Calculated properties

With DFT-HSE06, we obtain for tetragonal LiYSe₂ [I4₁/amd] (using the LiYS₂ cell parameters) a calculated band gap of 2.0 eV.
Experimentally, unstrained ZnSe (F-43m) has a volume of 22.55 Å³/atom (diffraction). Calculations on zincblende zinc selenide [F-43m] (-3% [001] uniaxial strain) with SOGGA yield a volume of 22 Å³ per atom.
Calculations on Zr2CSb [P63/mmc] with BLYP yield a calculated band gap of 0.0 eV.
Calculations on rhombohedral Hg₂Ga₂Se₃Te [R3m] with r2SCAN+D3(BJ) yield a formation energy of -0.2 eV per atom.
With DFT-r2SCAN, we obtain for monoclinic CuAu₂ [C2/m] (using the PdAu₂ cell parameters) a mean distance to the nearest neighbour of 2.769 Å and a mean distance from the Cu site to its 12 nearest neighbours of 2.854 Å.
With TASK, we obtain for ScAu4Sn [P6/mmm] (on the lattice of YAu4Sn) a calculated band gap of 0.0 eV.
With r2SCAN+rVV10, we obtain for Zr2CdN [Cmcm] a density of states within about 0.2 eV of the Fermi level of 0.464 states/eV per atom.
With DFT-r2SCAN, we obtain for rhombohedral YBiO₃ [R3c] a mean electronic relative permittivity of 4.873, a long-wavelength refractive index (mean over directions) of 2.208 and a birefringence (extraordinary less ordinary index) of -0.035.